Computed values

| Formula | Symmetry | lab value | Functional | Remark | Result |
|---|---|---|---|---|---|
| MnCaGe | #38 | - | r2SCAN | - | formation energy -0.56 eV per atom |
| Rh4Sr2H13 | #216 | - | r2SCAN | - | density 5.79 g/cm³; cohesive energy 3.28 eV/atom; states at Fermi level 0.16 per eV per atom |
| Rb2CrHf2O6 | C2/m | - | r2SCAN | the magnetic order is undecided | largest atomic moment 3.12 μB; magnetisation 0.27 T; lead of parallel spins over the best other order 0.0 meV per magnetic atom |
| MnMoN | I41md | - | r2SCAN | - | volume 11.6 Å³ per atom |
| LiMgF3 | R-3 | - | r2SCAN | - | calculated least direct gap 8.63 eV |
| GaIn5Mg2 | #99 | - | PBE | - | bulk modulus 38 GPa |
| antiperovskite InLu3N | #221 | volume = 20.39 Å³/atom (diffraction) | r2SCAN | - | volume 20.2 Å³ per atom |
| AlAuS2 | #194 | - | r2SCAN | - | volume 19.4 Å³ per atom |
| V4CuTe4 | #87 | - | PBEsol | - | largest atomic moment 1.05 μB; magnetisation 0.00 T; size of the spin polarisation at Fermi level 0.0 %; lead of parallel spins over the best other order -27 meV per magnetic atom |
| NiFeSi2 | #4 | - | r2SCAN | - | density 6.59 g/cm³; energy above competing phases -15 meV/atom; cohesive energy 5.05 eV/atom; states at Fermi level 0.10 per eV per atom |
| CaAl2Ge2 | P-3m1 | - | PBE | - | shear modulus 38 GPa; Young's modulus 93 GPa |
| Fe3AgSe5 | #1 | - | HSE06 | - | formation energy -0.40 eV per atom |